When A15 Nb3Si (+3% biaxial strain in the (001) plane) is calculated with LDA+SOC, the density of states within about 0.2 eV of the Fermi energy is 1.303 states/eV per atom.

When AlB2-type CrB2 (+2.25% biaxial strain in the (11-20) plane) is calculated with vdW-DF2, the density of states within about 0.2 eV of the Fermi energy is 0.613 states/eV per atom, the average vF is 2.972 10⁵ m/s, the degree of spin polarisation around EF is 53.89 % and the largest local magnetic moment (spin contribution) is 1.828 μ_B. As measured, unstrained CrB2 (hexagonal C32 (AlB2-type), P6/mmm) has an ordered moment of 0.5 μB (single crystal, for Cr, neutron scattering).

When Mg3Zr [P4/mmm] is calculated with DFT (PBEsol), the density of states within about 0.2 eV of the Fermi energy is 0.623 states/eV per atom, the average vF is 4.839 10⁵ m/s, the arithmetic mean of the Voigt and Reuss shear moduli is 32.42 GPa, the Hill-averaged Young's modulus is 80.66 GPa, the elastic modulus C11 is 88.85 GPa and the elastic modulus C12 is 34.71 GPa.

We ran vdW-DF3-opt2 on CaCdCu4 [F-43m] and found that its density of states within about 0.2 eV of the Fermi energy is 0.581 states/eV per atom.